{"formula": "Au2Ga2Sn", "sg": "No. 164", "xc": "PET-OMat-S (machine-learned potential)", "min. optical phonon freq. at Γ (imag. as negative) [cm⁻¹]": 35.40}
{"formula": "Al3BP3As", "sg": "Pmm2", "xc": "HSE12", "calculated band-gap energy [eV]": 1.66}
{"formula": "BaAg2O2", "sg": "No. 141", "xc": "PBEsol", "volume per atom [A^3/atom]": 18.0}
{"formula": "Sc4Se3S", "sg": "No. 221", "xc": "PET-OMAD-S (machine-learned potential)", "min. optical phonon freq. at Γ (imag. as negative) [cm⁻¹]": 71.38}
{"formula": "NaBe4As3", "sg": "No. 123", "xc": "PBEsol", "remark": "doubtful: the cell is unstable against strain in DFT", "elastic modulus C11 [GPa]": 151.6, "elastic modulus C12 [GPa]": 3.74, "elastic modulus C13 [GPa]": 18.15, "elastic modulus C33 [GPa]": 77.12, "elastic modulus C44 [GPa]": -4.84}
{"formula": "BaSrZnP2", "sg": "No. 36", "xc": "PBEsol", "remark": "doubtful", "average ε∞": 10.41, "orientation-averaged phonon thermal conductivity at room temperature [W m-1 K-1]": 1.975, "isotropic average of the lattice thermal conductivity tensor at room temperature in the absence of isotopic disorder [W m-1 K-1]": 1.986, "directionally averaged long-wavelength refractive index": 3.227}
{"formula": "KFe2IO6", "sg": "No. 146", "xc": "r²SCAN", "min. optical phonon freq. at Γ (imag. as negative) [cm⁻¹]": 97.85}
{"formula": "In2AlP2As", "sg": "No. 119", "xc": "PBEsol", "remark": "doubtful", "average ε∞": 11.42, "orientation-averaged phonon thermal conductivity at room temperature [W m-1 K-1]": 18.80, "lattice contribution to the thermal conductivity normal to the c axis at room temperature [W m-1 K-1]": 21.73, "isotropic average of the lattice thermal conductivity tensor at room temperature in the absence of isotopic disorder [W m-1 K-1]": 18.83, "directionally averaged long-wavelength refractive index": 3.379}
{"formula": "Ga2NSb", "sg": "No. 26", "case": "uniaxial [100] strain of +2.4%", "xc": "r²SCAN", "density of electronic states g(E) within roughly 0.2 eV on either side of the Fermi level [states/eV per atom]": 0.147, "energy relative to the unstrained structure [meV/atom]": 3.203, "axial stress under uniaxial loading (tensile positive) [GPa]": 2.337}
{"formula": "VRh", "sg": "No. 65", "xc": "PBEsol", "volume per atom [A^3/atom]": 13.2, "lab value": "VRh (P4/mmm): volume = 13.58 Å³/atom (diffraction)"}
{"formula": "GaAl5N5As", "sg": "R3", "xc": "PET-OMAD-S (machine-learned potential)", "G_VRH [GPa]": 84.83, "VRH Young's modulus [GPa]": 215.4, "elastic modulus C11 [GPa]": 286.1, "elastic modulus C12 [GPa]": 116.3, "elastic modulus C13 [GPa]": 78.14, "elastic modulus C33 [GPa]": 288.6}
{"formula": "IrRhZnAl", "sg": "No. 216", "xc": "r²SCAN", "ρ_calc [g cm⁻³]": 12.07, "mean nearest-neighbour distance [Å]": 2.587, "lattice parameter along the a axis [Å]": 5.975, "mean Al-site bond distance (CN = 8) [Å]": 2.587}